compound & space group & case & functional & remark & result & measured \\
\hline
BaAlCuS$_{3}$ & Cmcm, orthorhombic & - & PET-MAD-S 1.6 (machine-learned potential) & - & bulk modulus 66 GPa & - \\
VPt2Al4 & R-3m & +3% uniaxial strain along [1-100], other dimensions held & SevenNet-l3i5 (machine-learned potential) & not the ground state & energy relative to the unstrained cell 8.561 meV/atom; uniaxial stress, positive in tension 5.668 GPa & - \\
Zn$_{5}$Ir$_{6}$Al & Immm, orthorhombic & +2% uniaxial strain along [100], other dimensions held & SevenNet-0 (machine-learned potential) & - & energy relative to the unstrained cell 5.030 meV/atom; uniaxial stress, positive in tension 5.626 GPa & - \\
indium sesquioxide (In$_{2}$O$_{3}$) & Cmc2$_{1}$, orthorhombic & +3% biaxial strain in the (001) plane & PBEsol & doubtful & hole mass (harmonic mean over directions) 2.541 m_e & - \\
Nb$_{3}$GaN & Cmcm, orthorhombic & -0.8% biaxial strain in the (001) plane & r2SCAN+SOC & - & calculated band gap 0.00 eV & - \\
RbKCuP & P2$_{1}$/m, monoclinic & - & HSE06 & - & electron effective mass 0.43 electron masses & - \\
Mg$_{2}$HgZnS$_{4}$ & R3m, rhombohedral & - & HSE06 & - & calculated band gap 2.17 eV & - \\
TaNbW2Co8 & P3m1 & -1.5% uniaxial strain along [1-100] & WC & - & density of states within about 0.4 eV of the Fermi level 1.481 states/eV per atom & - \\
TlSrF3 & Pm-3m & - & DD-PBE0 & - & onset of strong absorption (10 per μm) 7.846 eV; reflectance at 589 nm 4.439 %; refractive index at 589 nm 1.534; extinction coefficient at 589 nm 0.000; refractive index at 193 nm 1.721; extinction coefficient at 193 nm 0.000 & - \\
chromium orthovanadate (CrVO$_{4}$) & C2/m, monoclinic & - & HSE06 & - & calculated band gap 2.26 eV & CrVO4 (phase II): band gap = 2.6 eV \\
SbSe2 & P63/mmc & - & rev-vdW-DF2 & - & density of states within about 0.2 eV of the Fermi level 0.613 states/eV per atom; energy relative to the C2/m structure 212.7 meV/atom & - \\
Fe$_{3}$Sn$_{2}$ & R$\bar{3}$m, rhombohedral & +3% uniaxial strain along [0001], other dimensions held & PBEsol & - & density of states within about 0.2 eV of the Fermi level 0.530 states/eV per atom; spin polarisation near the Fermi level 7.43 %; largest spin moment on one atom 2.086 μB; energy relative to the unstrained cell 7.487 meV/atom; uniaxial stress, positive in tension 5.424 GPa & unstrained Fe3Sn2 (R-3m): ordered moment = 2.1 μB (single crystal, for Fe, 5 K, saturation magnetization per Fe) \\
Fe$_{5}$Ir$_{4}$ & I4/mmm, tetragonal & - & PET-OMat-S (machine-learned potential) & not the ground state; without LO-TO splitting & highest zone-center phonon 249 cm⁻¹ & - \\
Cs$_{2}$PdTe$_{2}$ & Immm, orthorhombic & - & PBEsol & - & calculated band gap 0.71 eV & - \\
Ir$_{3}$Sn$_{4}$ & C2/m, monoclinic & -2.4% uniaxial strain along [100] & PBEsol & - & volume 19.6 Å³ per atom & - \\
MgAl$_{10}$O$_{16}$ & R3m, rhombohedral & +1.6% uniaxial strain along [1-100], other dimensions held & GW (G₀W₀@r2SCAN) & - & calculated band gap 7.42 eV & - \\